First-principles data

With hybrid DFT (HSE06), we obtain for a neutral O monovacancy (V_O) (4-fold site) in SrNi2As2O8 [#148] (52-atom supercell) a calculated widest gap near the Fermi level of 3.882 eV, a calculated gap between filled and empty levels of 3.882 eV, a net spin moment of the cell of 16 μB and a largest spin moment on one atom of 1.752 μB.
With hybrid DFT (HSE06), we obtain for a substitutional C impurity at the N site (C_N) (site 1 of 8) in ScInAl2N4 [#156] (1 of 32 replaced) a calculated widest gap near the Fermi level of 1.264 eV and a calculated gap between filled and empty levels of 0.000 eV.
Calculations on a freestanding sheet of Mn2GeI6 with hybrid DFT (HSE06) yield a calculated widest gap near the Fermi level of 3.770 eV, a calculated gap between filled and empty levels of 3.770 eV and a largest spin moment on one atom of 4.706 μB.
Calculations on a neutral Sb antisite on the As site (Sb_As) (site 2 of 3) in Al6As5Sb [#25] (72-atom supercell) with DFT-PBEsol yield a calculated widest gap near the Fermi level of 0.741 eV and a calculated gap between filled and empty levels of 0.741 eV.
Calculations on a neutral Mg self-interstitial (Mg_i) in CaMg2AsSb [#156] (45-atom supercell) with hybrid DFT (HSE06) yield a calculated widest gap near the Fermi level of 0.808 eV, a calculated gap between filled and empty levels of 0.213 eV, a net spin moment of the cell of 0.000 μB and a largest spin moment on one atom of 0.000 μB.
With DFT-PBEsol, we obtain for a neutral Ca monovacancy (V_Ca) in BaCaZnSe3 [#63] (36-atom supercell) (remark: doubtful: the moment doesn't fit the electron count, so bands are partly filled on this k-mesh) a calculated widest gap near the Fermi level of 1.684 eV and a calculated gap between filled and empty levels of 0.000 eV.
With DFT-PBEsol, we obtain for Cr substituting for Mo in MoN2 [P-6m2] (1 in 12) a calculated widest gap near the Fermi level of 0.895 eV and a calculated gap between filled and empty levels of 0.895 eV.
With hybrid DFT (HSE06), we obtain for a neutral Ge monovacancy (V_Ge) in CdZnGeO4 [#24] (28-atom supercell) a calculated widest gap near the Fermi level of 2.193 eV, a calculated gap between filled and empty levels of 2.193 eV, a net spin moment of the cell of 4 μB and a largest spin moment on one atom of 0.761 μB.
Calculations on Cu substituting for Zn in MgCdZnSe3 [Cm] (1 in 6) with HISS yield a calculated widest gap near the Fermi level of 1.479 eV, a calculated gap between filled and empty levels of 1.117 eV, a net spin moment of the cell of 1 μB and a largest spin moment on one atom of 0.529 μB.
With DFT (r2SCAN), we obtain for Cd2ZnSe3 [#44] a calculated widest gap near the Fermi level of 1.194 eV and a calculated gap between filled and empty levels of 1.194 eV. In the lab, Cd2ZnSe3 (alloy, P63mc) shows a band gap of 1.99 eV (295 K, photoluminescence).
With hybrid DFT (HSE06), we obtain for a substitutional Nb impurity at the Sn site (Nb_Sn) in Ag2CdSnS4 [#31] (1 of 4 replaced) a calculated widest gap near the Fermi level of 1.041 eV, a calculated gap between filled and empty levels of 0.657 eV, a net spin moment of the cell of 1 μB and a largest spin moment on one atom of 0.720 μB.
Calculations on a neutral Cu vacancy in K2CuP [Cmcm] (32-atom cell) with DD-RSH-CAM yield a calculated widest gap near the Fermi level of 0.826 eV, a calculated gap between filled and empty levels of 0.366 eV, a net spin moment of the cell of 1 μB and a largest spin moment on one atom of 0.204 μB.
Calculations on a neutral Pb monovacancy (V_Pb) in a sheet of PbZnTe2 (36-atom supercell) with DFT (r2SCAN) yield a calculated widest gap near the Fermi level of 1.174 eV and a calculated gap between filled and empty levels of 0.034 eV.
With DD-RSH-CAM, we obtain for a substitutional Nb impurity at the Si site (Nb_Si) (site 2 of 4) in SiO2 [#1] (x_Nb = 5%) (remark: doubtful) a calculated widest gap near the Fermi level of 6.919 eV. In the lab, undoped SiO2 (phase not stated) shows a band gap of 9.0 eV (indirect).
Calculations on Rb2NaHoF6 [#87] with DFT (r2SCAN) yield a calculated widest gap near the Fermi level of 3.046 eV and a calculated gap between filled and empty levels of 3.046 eV.
Calculations on scheelite-type CaMoO4 [I41/a] with DD-RSH-CAM yield a calculated widest gap near the Fermi level of 6.433 eV and a calculated gap between filled and empty levels of 6.433 eV. When it is measured, the band gap is 4.76 eV (single crystal, optical absorption edge).
With hybrid DFT (HSE06), we obtain for a substitutional In impurity at the Nb site (In_Nb) in ilmenite-type LiNbO3 [#148] (1 of 8 replaced) a calculated widest gap near the Fermi level of 3.460 eV, a calculated gap between filled and empty levels of 1.589 eV, a net spin moment of the cell of 2 μB and a largest spin moment on one atom of 0.578 μB. Experimentally, undoped LiNbO3 (trigonal, R3c) has a band gap of 4.2 eV (single crystal).
Calculations on a neutral O monovacancy (V_O) (next to 1 Cd, 1 Mg and 2 Zn) in MgCdZn4O6 [#143] (36-atom supercell) with evGW0@r2SCAN yield a calculated widest gap near the Fermi level of 3.287 eV and a calculated gap between filled and empty levels of 3.287 eV.
With DD-r2SCANH, we obtain for Fe substituting for B in cubic BAs [F-43m] (1 in 27) a calculated widest gap near the Fermi level of 0.375 eV, a calculated gap between filled and empty levels of 0.000 eV, a net spin moment of the cell of 1 μB and a largest spin moment on one atom of 1.659 μB. Measurements on undoped BAs (F-43m) find a band gap of 1.8 eV (approximate value).
With hybrid DFT (HSE06), we obtain for a substitutional Zn impurity at the Ga site (Zn_Ga) (site 2 of 2) in Ga3Al5As8 [#25] (1 of 6 replaced) a calculated widest gap near the Fermi level of 1.776 eV and a calculated gap between filled and empty levels of 0.000 eV.
With hybrid DFT (HSE06), we obtain for In5Al2Sb7 [P1] a calculated widest gap near the Fermi level of 0.881 eV and a calculated gap between filled and empty levels of 0.881 eV.
Calculations on a substitutional Ba impurity at the Cs site (Ba_Cs) in CsAlTe3 [#14] (1 of 8 replaced) with DFT-PBEsol (remark: doubtful) yield a calculated widest gap near the Fermi level of 0.504 eV.
Calculations on S substituting for Br in Fr4ClBr3 [Pm-3m] (1 in 12) with DFT (r2SCAN) yield a calculated widest gap near the Fermi level of 2.589 eV and a calculated gap between filled and empty levels of 0.909 eV.
Calculations on Se substituting for Ga in Ga2S2Te [I41md] (1 in 12) with DD-r2SCANH yield a calculated widest gap near the Fermi level of 1.576 eV, a calculated gap between filled and empty levels of 1.035 eV, a net spin moment of the cell of 1 μB and a largest spin moment on one atom of 0.308 μB.
Calculations on a substitutional Al impurity at the B site (Al_B) in Sr2BN2F [#62] (x_Al = 25%) with hybrid DFT (HSE06) yield a calculated widest gap near the Fermi level of 2.643 eV and a calculated gap between filled and empty levels of 2.643 eV.
With rVV10, we obtain for La substituting for Y in YTeBr [Pmmn] (1 in 8) a calculated widest gap near the Fermi level of 1.278 eV and a calculated gap between filled and empty levels of 1.278 eV.
With hybrid DFT (HSE06), we obtain for Ba2Ca2As2O [#139] a calculated widest gap near the Fermi level of 1.124 eV and a calculated gap between filled and empty levels of 1.124 eV.
Calculations on a substitutional Tl impurity at the Rb site (Tl_Rb) in Rb2LiInF6 [#225] (1 of 8 replaced) with HISS yield a calculated widest gap near the Fermi level of 7.164 eV and a calculated gap between filled and empty levels of 7.164 eV.
With DD-RSH-CAM, we obtain for a substitutional As impurity at the Se site (As_Se) (site 3 of 3) in Ge2SSe3 [#8] (x_As = 8.33%) a calculated widest gap near the Fermi level of 2.109 eV, a calculated gap between filled and empty levels of 2.109 eV, a net spin moment of the cell of 1 μB and a largest spin moment on one atom of 0.448 μB.
Calculations on a substitutional Se impurity at the Sb site (Se_Sb) in In2Al2As3Sb [#156] (1 of 4 replaced) with TASK yield a calculated widest gap near the Fermi level of 1.226 eV and a calculated gap between filled and empty levels of 0.000 eV.
Calculations on a neutral Ge monovacancy (V_Ge) in TlGeI3 [#62] (40-atom supercell) with hybrid DFT (HSE06) yield a calculated widest gap near the Fermi level of 1.937 eV and a calculated gap between filled and empty levels of 0.586 eV.
With r2SCAN+rVV10, we obtain for a substitutional Sr impurity at the Zr site (Sr_Zr) in Ruddlesden-Popper Ba2ZrO4 [#139] (1 of 5 replaced) a calculated widest gap near the Fermi level of 3.533 eV and a calculated gap between filled and empty levels of 0.000 eV.